When Zn<sub>3</sub>Pd<sub>4</sub>Sr<sub>2</sub>Ge in #115 is calculated with DFT-r2SCAN, the modulus of rigidity is 14.5 GPa, the Young's modulus (Y) is 41.1 GPa, the Poisson's ratio is 0.42, the mass density is 7.33 g/cm³, the bulk modulus B is 82.2 GPa and the universal elastic anisotropy index is 5.5.
We ran r²SCAN+rVV10 on C<sub>6</sub>H<sub>6</sub>KNaO<sub>7</sub> in #2 and found that its modulus of rigidity is 14.1 GPa, its Young's modulus (Y) is 35.6 GPa, its Poisson's ratio is 0.26, its mass density is 1.96 g/cm³, its bulk modulus B is 21.2 GPa and its universal elastic anisotropy index is 4.7.
When NiHfAs in #62 is calculated with DFT-r2SCAN, the modulus of rigidity is 74.3 GPa, the Young's modulus (Y) is 196 GPa, the Poisson's ratio is 0.32, the mass density is 11.6 g/cm³, the bulk modulus B is 179 GPa and the universal elastic anisotropy index is 0.21.
We ran DFT-r2SCAN on tetragonal lanthanum oxychloride in #129 and found that its modulus of rigidity is 37.4 GPa, its Young's modulus (Y) is 96.5 GPa, its Poisson's ratio is 0.29, its mass density is 5.36 g/cm³, its bulk modulus B is 75.1 GPa and its universal elastic anisotropy index is 0.48. Measurements on it find a density of 5.41 g/cm³.
When Np<sub>3</sub>LiK<sub>4</sub>O<sub>12</sub> in #229 is calculated with DFT-r2SCAN, the modulus of rigidity is 44.3 GPa, the Young's modulus (Y) is 112 GPa, the Poisson's ratio is 0.27, the mass density is 5.77 g/cm³, the bulk modulus B is 80.2 GPa and the universal elastic anisotropy index is 0.33.
When RhCrCaP<sub>2</sub> in #119 is calculated with DFT-r2SCAN, the modulus of rigidity is 76.7 GPa, the Young's modulus (Y) is 187 GPa, the Poisson's ratio is 0.22, the mass density is 5.37 g/cm³, the bulk modulus B is 111 GPa and the universal elastic anisotropy index is 0.11.
We ran DFT-r2SCAN on Ni7PdSi8 in P-1 and found that its modulus of rigidity is 84.3 GPa, its Young's modulus (Y) is 219 GPa, its Poisson's ratio is 0.30, its mass density is 6.27 g/cm³, its bulk modulus B is 178 GPa and its universal elastic anisotropy index is 1.8.
When strontium carbonate in #11 is calculated with DFT-r2SCAN, the modulus of rigidity is 28.8 GPa, the Young's modulus (Y) is 74.8 GPa, the Poisson's ratio is 0.30, the mass density is 3.68 g/cm³, the bulk modulus B is 54.3 GPa and the universal elastic anisotropy index is 2.0. As measured, SrCO3 (Pnma) has a shear modulus of 31 GPa (Brillouin scattering). As measured, SrCO3 (strontianite (aragonite type), Pnma) has a bulk modulus of 59 GPa (single crystal, 298 K, adiabatic, aggregate from single-crystal stiffnesses, Brillouin spectroscopy). As measured, SrCO3 (strontianite, Pnma) has a density of 3.75 g/cm³ (printed as specific gravity).